First-principles data

## Au2Cu3Al2 in C2/m
HSE06 results
remark: doubtful: it includes the strain energy of another functional's geometry
ΔEf: -0.25 eV atom⁻¹

## Ti2W2C3 in R3m, point defect Nb_{Ti} (3-fold site), substituted fraction x = 1/8
PBEsol results
electronic density of states near the Fermi level (within about 0.4 eV): 0.419 states/eV per atom

## Sr4MgZn3 in Pmm2, Hf substituting for Sr (next to 2 Mg and 5 Zn), 1 in 16
r2SCAN results
electronic density of states near the Fermi level (within about 0.4 eV): 0.820 states/eV per atom

## alpha-cristobalite SiO2 in P4_12_12
HSE06 results
average volume per atom: 15.2 Å³ per atom
experiment: volume = 14.35 Å³/atom (diffraction)

## Y2Sc6O in Fm-3m, point defect N_{O}, substituted fraction x = 1/4
r2SCAN results
ΔE_sub: 2.39 eV

## CdI2-type HfSe2
MS2 results
calculated widest gap in the density of states around EF: 0.642 eV
calculated HOMO-LUMO gap: 0.642 eV
experiment: band gap = 1.13 eV (CdI2 type, indirect, optical absorption)

## Ti6W3Co2Ni in Cmmm
HSE06 results
remark: doubtful: a missing or small moment may come from starting with too little spin, or none
ΔEf: -0.06 eV atom⁻¹

## (11-20)-oriented SrY2S3 surface in P-3m1, 5.9 Å thin film
r2SCAN+SOC results
remark: doubtful: it includes the strain energy of another functional's geometry
surface energy: 1.07 J/m2

## Al6P5Sb in P3m1
PBEsol results
electronic density of states near the Fermi level (within about 0.4 eV): 0.066 states/eV per atom

## chalcopyrite AgAlS2, point defect Ru_{Ag}, substituted fraction x = 1/10
DD-RSH-CAM results
calculated widest gap in the density of states around EF: 2.709 eV
calculated HOMO-LUMO gap: 2.709 eV
net magnetic moment of the simulation cell (spin only): 3 Bohr magnetons
max. atomic spin moment ms: 2.316 Bohr magnetons
experiment: undoped AgAlS2 (chalcopyrite, I-42d): band gap = 3.13 eV

## Nb9Mo7 in Pm-3m, point defect Ta_{Nb} (next to 8 Nb), substituted fraction x = 1/18
r2SCAN+SOC results
electronic density of states near the Fermi level (within about 0.4 eV): 0.751 states/eV per atom

## SrLa2ZrO6 in R3, neutral Sr-on-La antisite (site 1 of 2), 70-atom cell, from the pure elements
r2SCAN results
formation energy E_f: 4.07 eV

## Y8AuGe5 in I-4, neutral point defect V_{Y} (next to 1 Au and 2 Ge), 28-atom host supercell
r2SCAN results
average outward movement of the atoms coordinating the defect site: 0.335 Å
maximum atomic displacement in the host lattice: 1.455 Å

## Mg7InSn2 in I4/mmm, (100) surface, 7.2 Å film
HSE06 results
calculated band gap Eg: 0.00 eV

## Ti3Ir2CuGaAl2 in Amm2, (010) surface, 12.4 Å film
PET-MAD-S 1.6 (machine-learned potential) results
surface energy: 2.39 J/m2

## Pt5Ag in Cmmm, (100) surface, 7.9 Å film
EAM (force field) results
surface energy: 2.02 J/m2

## Y2Ir2O7 in Fd-3m, Sb substituting for Ir, 1 in 8
r2SCAN+SOC results
ΔE_sub: -2.18 eV

## Y2Mo2Ge2C, (100) surface slab, roughly 9 angstroms thick, using the ordered phase's crystallographic axes, outermost molybdenum atoms replaced by tungsten
PBEsol results
work function φ: 3.73 eV

## MgAcReO6 in P312
PBEsol results
ΔEf: -2.47 eV atom⁻¹

## SiS2 in Pna21, (010) surface, 11.6 Å film
GW (G0W0@r2SCAN) results
calculated minimum direct band gap: 5.024 eV

## ordered W1.5Mo1.5Al in Pmm2
BEEF-vdW results
electronic density of states near the Fermi level (within about 0.4 eV): 0.425 states/eV per atom

## TaRhNi4 in F-43m, neutral point defect V_{Rh}, 24-atom host supercell
AM05 results
electronic density of states near the Fermi level (within about 0.4 eV): 1.145 states/eV per atom

## Zr2MoFe3 in R-3m, point defect Y_{Zr}, substituted fraction x = 1/12
r2SCAN results
electronic density of states near the Fermi level (within about 0.4 eV): 0.707 states/eV per atom
net magnetic moment of the simulation cell (spin only): 0.074 Bohr magnetons
max. atomic spin moment ms: 2.525 Bohr magnetons
spin polarization near the Fermi level: 1.11 %

## (0001)-oriented Ca4Zn2Al surface in R-3m, 8.4 Å thin film
PBEsol results
calculated band gap Eg: 0.00 eV